Formula & Symmetry & Case & Functional & Result & observed \\
\hline
trigonal ScCo2ZnGe2 & P-3m1 & - & WC & density of states within about 0.4 eV of the Fermi level 0.664 states/eV per atom & - \\
monoclinic Pb4SnSe4Te & Cm & (0 1 0) slab, 6.5 Å thick layer & HSE12s & calculated band gap 0.86 eV & bulk Pb4SnSe4Te (alloy, Fm-3m): band gap = 0.14 eV (300 K, handbook value) \\
hexagonal TaWS2Te2 & P-6m2 & Bi_Te, 1 of 8 replaced & r²SCAN+D3(BJ) & density of states within about 0.4 eV of the Fermi level 0.465 states/eV per atom & - \\
monoclinic Hf2Mo3Ge4 & P2_1/c & (1 0 0) slab, 12.8 Å thick layer & PBEsol & surface energy 1.81 J/m² & - \\
MgZrSb & I4/mmm & (001) surface, 22.1 Å film & rev-vdW-DF2 & work function 3.76 eV & - \\
cubic MnCu2Ga & Fm-3m & (1 1 0) slab, 6.2 Å thick layer & r2SCAN & work function 4.65 eV & - \\
monoclinic CoNiInSb & P2_1 & - & HSE12s & density of states within about 0.2 eV of the Fermi level 0.325 states/eV per atom & - \\
orthorhombic Sr2MgRh4As3 & C222 & Ag_Rh (site 2 of 3), 1 of 12 replaced & PBEsol & substitution energy 1.36 eV & - \\